formula & symmetry & case & lab value & functional & result \\
\hline
ScMnFeB₂ & I4̄m2 & Cl_B, dopant: Cl, 10% & - & HSE06 & electronic density of states near the Fermi level (within about 0.4 eV) 0.277 states/eV per atom; spin polarization ratio near the Fermi energy 13.67 %; net spin magnetization integrated over the cell 20.27 μB; highest spin moment of any atom 2.879 μB \\
InGa₂As₂Sb & Imm2 & - & - & PBEsol & lowest zone-center optical phonon frequency (negative if imaginary) 45.17 cm-1 \\
Mg₄ZnGa(110) surface & P4/mmm & 4.6 Å thick film & - & r2SCAN & computed energy band gap 0.00 eV \\
orthorhombic CsO₄I(001) surface & - & 14.4 Å thick film & - & r2SCAN & electron affinity 4.19 eV \\
Heusler-type Mn₃Si & - & - & ordered moment = 1.72 μB (single crystal, for Mn, single-crystal neutron diffraction) & HSE06 & electronic density of states near the Fermi level (within about 0.4 eV) 0.321 states/eV per atom; spin polarization ratio near the Fermi energy -90.16 %; highest spin moment of any atom 1.316 μB \\
Cd₅B₃O₉F & Cm & neutral v_B (site 2 of 2), supercell size: 36 atoms & - & r2SCAN0 & computed energy gap between occupied and unoccupied states 3.467 eV; net spin magnetization integrated over the cell 1 μB; highest spin moment of any atom 0.385 μB \\
BaAgBiTe3 & P21/m & (010) surface, 9.0 Å film & - & HLE16 & electron affinity 4.21 eV \\
CsK₂I₂Br & Cmmm & - & - & PBEsol & Γ-point frequency of the computational cell's topmost phonon branch 121.4 cm-1; mixing energy relative to CsK₂Br₃ and CsK₂I₃ in the I4/mmm structure 18.35 meV per atom \\
Ti2TaNi2Al5 & P4/mbm & neutral Al vacancy (next to 4 Al, 4 Ni and 4 Ti), 40-atom cell, from the pure elements & - & PBEsol & formation energy E_f 1.49 eV \\
LaIrGa₃ & I4mm & - & - & PET-OMat-S (machine-learned potential) & K_0 82 GPa \\
Ba₂Pd₆SiP & R3̄m & neutral v_Ba, supercell size: 30 atoms & - & r2SCAN & mean radial displacement of the defect's first coordination shell (positive outward) -0.033 Å; maximum change in position of a host atom 0.156 Å \\
Sc₂AsSb & R3̄m & Te_Sb, 1 of 7 replaced & - & PBEsol & electronic density of states near the Fermi level (within about 0.4 eV) 0.236 states/eV per atom \\